rock-salt sodium bromide, S_Br center, 1 out of 16 / AM05 / calculated largest spacing between adjacent energy levels near the Fermi level: 3.502 eV / calculated HOMO-LUMO gap: 0.000 eV; vs experiment: undoped NaBr (rock-salt, Fm-3m): band gap 7.5 eV (approximate)
palladium thiophosphate (space group P3̄m1) / HSE06@PBE / calculated largest spacing between adjacent energy levels near the Fermi level: 2.544 eV / calculated HOMO-LUMO gap: 2.544 eV; vs experiment: optical gap 2.2 eV (trigonal, approximate)
Al1 B1 N2 (space group Pmc2₁), Ge_B center, 1 out of 8 / HSE06@PBE / calculated largest spacing between adjacent energy levels near the Fermi level: 2.227 eV / calculated HOMO-LUMO gap: 1.297 eV / total magnetic moment per cell: 1 μ_B / max. atomic spin moment ms: 0.103 μ_B
CdI2-type hafnium(IV) selenide / r2SCAN+D3(BJ) / calculated largest spacing between adjacent energy levels near the Fermi level: 0.813 eV / calculated HOMO-LUMO gap: 0.813 eV; vs experiment: band gap 1.13 eV (n-type)
In2 S6 Zn3 (space group P3m1) / HSE06 / calculated largest spacing between adjacent energy levels near the Fermi level: 0.825 eV / calculated HOMO-LUMO gap: 0.825 eV; vs experiment: band gap 2.8 eV (optical absorption)
Al2PAs (space group Cm), under -3.6% of biaxial strain in the (11-20) plane ({110} on the underlying cubic axes) / LDA / calculated largest spacing between adjacent energy levels near the Fermi level: 0.687 eV / calculated HOMO-LUMO gap: 0.687 eV
lithium zinc niobate (space group P4₁22), Ta_Nb center, 1 out of 4 / PBE0@PBE / calculated largest spacing between adjacent energy levels near the Fermi level: 5.741 eV / calculated HOMO-LUMO gap: 5.741 eV
Cs2AgInBr3Cl3 (space group Fmm2), neutral Cl vacancy (4-fold site), 30-atom cell / PBE / calculated largest spacing between adjacent energy levels near the Fermi level: 0.704 eV / calculated HOMO-LUMO gap: 0.000 eV
ScGeBiTe4, sheet / LDA / calculated largest spacing between adjacent energy levels near the Fermi level: 0.855 eV / calculated HOMO-LUMO gap: 0.855 eV
As1 Ga2 P1 (space group R3m), Ga_As× center (site 2 of 2), 32-site supercell / MS2 / calculated largest spacing between adjacent energy levels near the Fermi level: 0.528 eV / calculated HOMO-LUMO gap: 0.000 eV; vs experiment: undoped As1 Ga2 P1 (alloy, F-43m): band gap 2.0 eV (300 K)
Ge1 O8 Sn3 (space group Immm), Va_O× center (site 3 of 3), 24-site supercell / HSE06 / calculated largest spacing between adjacent energy levels near the Fermi level: 1.778 eV / calculated HOMO-LUMO gap: 1.778 eV
Al1 As2 Fe1 O6 (space group R3m), Oᵢ× center, 40-site supercell / PBEsol (remark: doubtful) / calculated largest spacing between adjacent energy levels near the Fermi level: 0.586 eV / calculated HOMO-LUMO gap: 0.586 eV